rhombohedral Be2Zn3STe4 [R3m]
functional: DFT (r2SCAN)
remark: without LO-TO splitting
top optical phonon: 574 cm-1

NbZr2C [Cmcm], +3% biaxial strain in the (010) plane
functional: DFT (r2SCAN)
remark: without LO-TO splitting
top optical phonon: 457 cm-1

In4GaAs2P3 [R3m]
functional: DFT (r2SCAN)
remark: without LO-TO splitting
top optical phonon: 356 cm-1

rhombohedral NaNCO [R3m], at 10 GPa
functional: DFT (PBEsol)
remark: without LO-TO splitting
top optical phonon: 2367 cm-1

MgLiCuSnS4 [I-4], +2% biaxial strain in the (001) plane
functional: hybrid DFT (HSE06)
remark: without LO-TO splitting
top optical phonon: 367 cm-1

CaLa2AuAl3Ge2 [Amm2]
functional: DFT (PBEsol)
remark: without LO-TO splitting
top optical phonon: 283 cm-1

orthorhombic dicopper tin trisulfide [Imm2]
functional: PET-OMat-S (machine-learned potential)
remark: without LO-TO splitting
top optical phonon: 328 cm-1

orthorhombic silica [Ama2]
functional: DFT (r2SCAN)
remark: without LO-TO splitting
top optical phonon: 1217 cm-1
experiment: SiO2 (P42/mnm): highest zone-centre phonon 966.2 cm⁻¹ (Raman)